First-principles data

BaSn5 [P6/mmm]
functional: revPBE
lattice constant a: 5.482 Å
lattice constant c: 7.303 Å
lab value: a = 5.368, c = 7.097 Å (hexagonal, AlB2-derived variant, 300 K, powder x-ray diffraction with Si internal standard)

hexagonal Zr₅Sn₃ [P6₃/mcm, No. 193]
functional: r²SCAN, corrected for spin-orbit coupling
energy of formation: -0.64 eV/atom
lab value: formation enthalpy -569.6 kJ/mol (direct synthesis calorimetry)